zinc-blende GaSb [F-43m], (110) surface, 4.4 Å film / PBE / E_vac − E_VBM 4.84 eV; vs lab value: ionisation energy 4.76 eV (single crystal, (110) face, photoelectric threshold)
t-hafnium oxide (100) surface, 9.0 Å slab / PBE / E_vac − E_VBM 5.03 eV
Ga3AsSb2 (100) surface [I-4m2, no. 119], 8.5 Å slab / PBE / E_vac − E_VBM 4.55 eV
orthorhombic palladium disulfide (010) surface, 8.4 Å slab / PBE / E_vac − E_VBM 4.94 eV
In2CTe (11-20) surface [R3m, no. 160], 3.9 Å slab / PBEsol / E_vac − E_VBM 5.05 eV
GaIn5Te2Se4, two-dimensional structure / LAK / E_vac − E_VBM 5.94 eV
GST (010) surface [Cm, no. 8], 12.0 Å slab / PBE / E_vac − E_VBM 4.55 eV
NaSrAs [P-62m], (10-10) surface, 6.7 Å film / PBEsol / E_vac − E_VBM 2.96 eV
AlGaN2 (11-20) surface [P3m1, no. 156], 7.9 Å slab / PBEsol / E_vac − E_VBM 5.75 eV
BiScSSeTe, two-dimensional structure / LDA (remark: doubtful) / E_vac − E_VBM 5.69 eV
GeSiO4 (110) surface [I41md, no. 109], 8.6 Å slab / PBE / E_vac − E_VBM 8.43 eV
orthorhombic perovskite scandium aluminate (001) surface, 5.0 Å slab / r2SCAN / E_vac − E_VBM 6.28 eV
InSc2N3 (010) surface [Immm, no. 71], 9.2 Å slab / PBEsol / E_vac − E_VBM 4.10 eV
chalcopyrite lithium indium telluride (110) surface, 4.6 Å slab / PBEsol / E_vac − E_VBM 5.54 eV
Al2InSb3 (100) surface [Imm2, no. 44], 6.7 Å slab / PBEsol+D3(BJ) / E_vac − E_VBM 4.76 eV
Ga3PAsSb (010) surface [Cm, no. 8], 4.1 Å slab / r2SCAN+D3(BJ) / E_vac − E_VBM 5.41 eV
magnesium telluride (001) surface [Fm-3m, no. 225], 11.9 Å slab / PBE / E_vac − E_VBM 5.05 eV
SnSi2CGe2 [Imm2], (100) surface, 3.8 Å film / PBEsol / E_vac − E_VBM 4.96 eV
ZnHgCdTe3 (100) surface [Imm2, no. 44], 4.5 Å slab / LDA / E_vac − E_VBM 5.34 eV
zircon-type yttrium orthovanadate (110) surface, 5.0 Å slab / WC / E_vac − E_VBM 7.33 eV
CuTe2Cl [P21/c, no. 14], two-dimensional structure, 2-layer-thick film / PBE+D3(BJ) / E_vac − E_VBM 5.03 eV
ferroelectric lithium tantalate (11-20) surface, 10.3 Å slab / PBE / E_vac − E_VBM 6.90 eV
CdCl2, sheet / HSE06@PBE / E_vac − E_VBM 8.94 eV
AlTaN2O [Cc], (010) surface, 12.2 Å film / B3LYP / E_vac − E_VBM 5.96 eV
Na5Cl3I2 (100) surface [C2/m, no. 12], 18.4 Å slab / PBE / E_vac − E_VBM 6.57 eV
CdP4 [P21/c], (010) surface, 7.7 Å film / HSE06 (remark: doubtful: the cells may differ in a second way, such as a distortion that only some of them made, so their differences needn't come from the stated change) / E_vac − E_VBM 5.11 eV
In2BAlN4 (100) surface [I-4, no. 82], 11.4 Å slab / revPBE+D3(BJ) / E_vac − E_VBM 4.89 eV
SiGe3 (11-20) surface [R3m, no. 160], H-passivated thin film, t = 6.0 Å / HSE06@PBE / E_vac − E_VBM 5.05 eV
α-germanium selenide, two-dimensional structure, 2-layer-thick film / LDA / E_vac − E_VBM 4.44 eV; vs lab value: GeSe (orthorhombic (GeS-type, Pnma)): ionisation energy 5.47 eV (photoemission)
beta-gallium oxide (001) surface, 22.3 Å slab / rev-vdW-DF2 / E_vac − E_VBM 7.01 eV
Ge2Si3 [C2/m], (001) surface, 10.6 Å film, hydrogen-capped / LDA / E_vac − E_VBM 4.77 eV
germanium dioxide, (001) thin film, approximately 7 Å thick, with Si on the outermost Ge sites / PBE / E_vac − E_VBM 7.56 eV